Simulation summary

Calculations on TlSbTeSe (space group No. 11) with r2SCAN+rVV10 yield a cell volume per atom of 30.7 Å3/atom.
With r2SCAN+U fit to orders, Monte Carlo, we obtain for CoFeF6 (space group No. 14) an antiferromagnetic ordering temperature T_N by total-energy mapping of 389 K.
Calculations on trirutile CoSb2O6 with r2SCAN+U yield a degree of spin polarisation of a current flowing in the best direction of 0.0 %, a maximum altermagnetic spin splitting of 0.00 eV, an average altermagnetic spin splitting of 0.000 eV and an energy by which the lowest altermagnetic ordering is favored over its best non-AM competitor of -5.3 meV per magnetic atom.
With r²SCAN, we obtain for WNiBe (space group No. 62) a B_0 of 256 GPa.
With r2SCAN+rVV10, we obtain for CdS2O7 (space group No. 15) a cell volume per atom of 14.8 Å3/atom.
Calculations on MnCr2O6 (space group P21/c) with r2SCAN+U yield a cell volume per atom of 9.4 Å3/atom.
Calculations on Ba3Dy4O9 (space group No. 143) with r²SCAN yield a theoretical density of 7.31 g/cm^3 and an E_compound − E_competing phases of 17 meV/atom.
Calculations on FeAs2 (space group No. 58) with the RPA on formation and cohesion (on PBEsol's orbitals) (remark: from grey As) yield an ACFDT-RPA formation energy of -0.28 eV per atom. As measured, FeAs2 (Pnnm) has a formation enthalpy of -44 kJ/mol (orthorhombic).
Calculations on ordered BaCrSe1.5S0.5 (space group No. 6) with PBE yield a cell volume per atom of 27.9 Å3/atom.
With HSE06, we obtain for LiBO2 (space group No. 21) a calculated direct band gap of 9.23 eV, a theoretical density of 2.95 g/cm^3 and an E_compound − E_competing phases of 85 meV/atom. When LiBO2 (P21/c) is measured, the optical gap is 7.56 eV (vacuum-UV transmission cutoff) and the density is 2.18 g/cm³.
Calculations on ZnRh2Se4 (space group Fd-3m) with r²SCAN yield a cell volume per atom of 20.4 Å3/atom.
With r2SCAN+rVV10, we obtain for EuSO4 (space group No. 11) a theoretical density of 5.43 g/cm^3, an E_compound − E_competing phases of 36 meV/atom and a cohesive energy E_c of 5.19 eV per atom. Experiment gives EuSO4 (BaSO4 type, Pnma) a density of 5.38 g/cm³ (X-ray diffraction).
With r2SCAN+U, we obtain for Ba3Ni2O4(PO4)2 (space group No. 166) a theoretical density of 4.92 g/cm^3, an E_compound − E_competing phases of 50 meV/atom and a DOS at the Fermi level of 0.38 per eV per atom.
Calculations on K2Al2As2O7 (space group No. 164) with r²SCAN yield a cell volume per atom of 16.1 Å3/atom.
Calculations on Zr2TiNS2 (space group No. 194) with r²SCAN yield a theoretical density of 5.69 g/cm^3, an E_compound − E_competing phases of 118 meV/atom, a cohesive energy E_c of 6.23 eV per atom and a DOS at the Fermi level of 0.23 per eV per atom.
Calculations on IrO2F2 (space group No. 109) with r²SCAN yield a largest atomic magnetic moment of 0.67 μB, a spontaneous magnetization of 0.00 T and an energy gain of the FM state over the most stable alternative spin configuration of -93.9 meV per magnetic atom.
Calculations on TiOF2 (space group No. 183) with r2SCAN+U yield a magnetic moment per atom of 0.00 μB/atom.
Calculations on Mg6Ni3Cu (space group No. 155) with r²SCAN yield a cell volume per atom of 15.6 Å3/atom.
Calculations on MoH (space group No. 194) with r²SCAN yield a calculated E_gap of 0.00 eV.
With r²SCAN, we obtain for KYbMn2O6 (space group No. 65) a magnetic moment per atom of 0.00 μB/atom.
With PBE, we obtain for W2P (space group No. 129) an enthalpy of formation of -0.15 eV per atom.
With HSE06, we obtain for PdSeS (space group No. 19) a calculated direct band gap of 1.37 eV. Experiment gives PdSeS (alloy, Pbca) a band gap of 0.65 eV.
With r2SCAN with independent particles and HSE06's gap, where absorption reaches 1 per μm, we obtain for BaTa2O6 (space group P-31m) (gap: HSE06, wavelength: 589, thickness: 500) (remark: by direct transitions alone, 0.26 eV above the indirect gap) an absorption onset (α = 1 μm⁻¹) of 6.23 eV.
Calculations on Ca2VWO6 (space group No. 14) with r2SCAN+rVV10 yield a magnetic moment per atom of 0.00 μB/atom.